DFT results

α-Pt3Nb, -1% biaxial strain parallel to (100)
functional: WC
calculated band gap: 0.0 eV

IrFe3N (Pm-3m)
functional: HSE12
calculated band gap: 0.0 eV

Al2Mg3Se6 (R3)
functional: PBEsol
calculated band gap: 2.1 eV

Sn2SiGe2 (R3m), +2.4% biaxial strain parallel to (0001)
functional: BLYP
calculated band gap: 0.0 eV

Zn4As3P5 (P1), with the lattice vectors of Cd4As3P5
functional: revM06
calculated band gap: 3.3 eV

NbW3Se7Te (P3m1)
functional: HSE06+D3(BJ)
calculated band gap: 0.0 eV

ScAgSe2 (P212121)
functional: sX-LDA
calculated band gap: 1.7 eV

BaAgN (C2/c), +1.2% uniaxial strain along [010]
functional: HSE06
calculated band gap: 1.2 eV

B20 cobalt monosilicide, -3% biaxial strain parallel to (110)
functional: LDA
calculated band gap: 0.0 eV

Zr7HfC4P (R3m)
functional: r2SCAN
calculated band gap: 0.0 eV

iodine (I) (I4/mmm), at 2 gigapascals
functional: HSE06+D3(BJ)
calculated band gap: 0.0 eV
experiment: I (Cmce) at ambient pressure: band gap 1.3 eV

akimotoite (magnesium metasilicate), -3% biaxial strain parallel to (11-20)
functional: PBEsol
calculated band gap: 6.4 eV
experiment: unstrained MgSiO3 (enstatite, Pbca): band gap 8.8 eV (300 K, normal-incidence specular reflectance)

PtTe (P63/mmc)
functional: WC
calculated band gap: 0.0 eV
experiment: PtTe (R-3m): band gap 0 eV (a metal, no gap)

Al3B4N6As (R3m)
functional: PBEsol
calculated band gap: 0.0 eV

uranium antimonide (USb) (P63/mmc), wurtzite-type initial configuration
functional: MS0
calculated band gap: 0.0 eV
experiment: USb (NaCl type, Fm-3m): band gap 0 eV (metallic, no gap)

Ta4Pd3Au (Pm), +0.5% biaxial strain in the (100) plane
functional: LDA
calculated band gap: 0.0 eV

GaInSSe2 (P3m1), with the lattice vectors of InSbSSe2
functional: HSE06
calculated band gap: 0.7 eV

SnCdPb3Te5 (R3m), +1.6% biaxial strain parallel to (0001)
functional: HSE06
calculated band gap: 0.9 eV

germanium(IV) sulfide (GeS2) (P42/nmc), at 2 gigapascals
functional: HSE06+D3
calculated band gap: 2.5 eV
experiment: GeS2 (phase not stated) at ambient pressure: band gap 3.4 eV

W6Si3C2N (P2)
functional: SCAN
calculated band gap: 0.0 eV

Cu2Y3GdO8 (Amm2)
functional: r2SCAN
calculated band gap: 0.3 eV

ZrNb3Fe (R3m)
functional: MS-PBEl
calculated band gap: 0.0 eV

Cu2BaSi (R3m)
functional: HSE06
calculated band gap: 0.0 eV

InSnBa2 (Cm), under uniaxial strain of -3% in the [100] direction
functional: LDA
calculated band gap: 0.0 eV

potassium hexafluorogallate (K3GaF6) (I4/m), with the lattice vectors of K3AlF6
functional: HSE06
calculated band gap: 8.5 eV

Al5PAs3Sb (Imm2)
functional: optB86b-vdW
calculated band gap: 1.1 eV

Cs2SiS3 (C2/m), +1% uniaxial strain along [100]
functional: HSE06
calculated band gap: 4.1 eV

monoclinic zirconium dioxide, [010], [100] shear strain component = +4.5%
functional: HSE06
calculated band gap: 5.3 eV
experiment: unstrained ZrO2 (P21/c): band gap 5.3 eV

Cu5Mg (P-62m)
functional: OFR2
calculated band gap: 0.0 eV

Pb2Zn2KRb3 (Pm), -1.5% biaxial strain parallel to (001)
functional: HSE06
calculated band gap: 0.5 eV

CoRuSrO6 (P-31m)
functional: EV93
calculated band gap: 0.0 eV

Al7Mo6 (R-3m), under uniaxial strain of +2% in the [0001] direction
functional: M06-SX
calculated band gap: 0.0 eV